RhGaO$_{4}$ in I4$_{1}$md, #109 was studied in r²SCAN, where its calculated band gap equals 0.00 eV.
ScFe$_{2}$CP in Cmcm, #63 was studied in DFT-LDA, where its calculated band gap equals 0.00 eV.
Within HSE, TaWSe4 in Pmma is found to have a calculated band gap of 0.00 eV.
Within HSE, BaSrAg$_{2}$Sb$_{2}$Se$_{6}$ in Pm, #6 is found to have a calculated band gap of 1.20 eV.
A freestanding sheet of WSSe in Pnma, #62 (2 layers thick) was studied in HISS, where its calculated band gap equals 2.02 eV. Measurements on WSSe (P3m1) find an optical gap of 1.9 eV (film, 1 layer, 0 K, photoluminescence).
Within HSE, yavapaiite-type BaHfP$_{2}$O$_{8}$ is found to have a calculated band gap of 6.76 eV.
Within GGA-PBEsol, Zr2Ru2IrRh3 in Fmmm is found to have a calculated band gap of 0.00 eV.
The (110) facet of Ta$_{5}$Rh$_{4}$Pd in P4/mmm, #123 (8.0-Å-thick slab) was studied in GGA-PBEsol, where its calculated band gap equals 0.00 eV.
NbRh$_{3}$Co$_{3}$Al in Amm2, #38 was studied in HSE, where its calculated band gap equals 0.00 eV.
Within r²SCAN, a thin (0001)-oriented layer of MgGa$_{2}$ (thickness: approx. 10 Å) is found to have a calculated band gap of 0.00 eV.
A sheet of ZrSn2S2Se4 in C2/m (1 layer) was studied in HSE06+D3 (remark: doubtful: differences from other cells or methods may come from unequal k-meshes, smearings or other settings), where its calculated band gap equals 1.13 eV.
Within OFR2, LaAlS3 in R-3c is found to have a calculated band gap of 1.54 eV.
The (11-20) surface of ZrNiGe in P63mc (6.1 Å film) was studied in TASK, where its calculated band gap equals 0.00 eV.
Within HSE, the (101) facet of Nb$_{2}$Cu in I4/mcm, #140 (3.8-Å-thick slab) is found to have a calculated band gap of 0.00 eV.
Within AM05, TiP$_{4}$ in C2/c, #15 is found to have a calculated band gap of 0.00 eV.
Within r2SCAN+D3(BJ), Cs$_{2}$Rb$_{2}$Na$_{8}$AsP$_{3}$ in Fmm2, #42 is found to have a calculated band gap of 0.60 eV.
Within HSE, the (11$\bar{2}$0) facet of scandium monoselenide in P$\bar{6}$m2, #187 (5.4-Å-thick slab) is found to have a calculated band gap of 0.00 eV.
Within HSE, the (110) facet of SnSTe in Imma, #74 (8.3-Å-thick slab) is found to have a calculated band gap of 0.79 eV.
Within PBEsol+SOC, CeTeCl in P4/nmm, #129 is found to have a calculated band gap of 0.00 eV.
ScGa$_{3}$Al$_{2}$P$_{6}$ in C222, #21 was studied in HSE, where its calculated band gap equals 2.27 eV.
The (110) facet of SrCaAuAg in F$\bar{4}$3m, #216 (10.5-Å-thick slab) was studied in r²SCAN, where its calculated band gap equals 0.00 eV.
Sr2Ag in Pnma was studied in HISS, where its calculated band gap equals 0.00 eV.
Within HSE, the (010) facet of LaRh$_{2}$Zn$_{5}$ in Immm, #71 (7.5-Å-thick slab) is found to have a calculated band gap of 0.00 eV.
The (0001) facet of elemental iron in R$\bar{3}$m, #166 (19.3-Å-thick slab) was studied in BEEF-vdW, where its calculated band gap equals 0.00 eV. In the lab, bulk Fe (Im-3m) shows a band gap of 0 eV (a metal, no gap).